DFT results

| Compound | Space group | Case | observed | Theory | V/N [Å3/atom] |
|---|---|---|---|---|---|
| AuAsSe | Pnma, no. 62 | - | - | r2SCAN+rVV10 | 24.5 |
| CdNi7Ge12O32 | Cm | - | - | r2SCAN+U | 10.4 |
| ordered Ta₀.₅Nb₀.₅O₂ | C2/m, no. 12 | - | - | HSEsol | 13.2 |
| IrAg₂O₄ | C2/m, no. 12 | - | - | r2SCAN | 12.7 |
| TaSbO₄ | Pnna, no. 52 | - | volume = 13.37 Å³/atom (diffraction) | r2SCAN | 13.7 |
| MgAg3In3 | R-3 | - | - | r2SCAN | 22.2 |
| Ge₃As₂Te₆ | R3̄m, no. 166 | spin polarization neglected | - | r2SCAN+rVV10 | 27.4 |
| Ag24Mg7VF48 | P-1 | - | - | r2SCAN | 13.3 |
| AlGa₂AsTe₃ | Pc, no. 7 | - | - | r2SCAN+rVV10 | 28.3 |
| α-strontium metasilicate | C2/c, no. 15 | - | volume = 14.87 Å³/atom (293 K, diffraction) | r2SCAN0 | 14.7 |
| CeMgCu2 | P63/mmc | - | - | r2SCAN | 19.7 |
| Ga₂SrTe₄ | I422, no. 97 | - | Ga2SrTe4 (Cccm): volume = 32.54 Å³/atom (diffraction) | r2SCAN | 33.6 |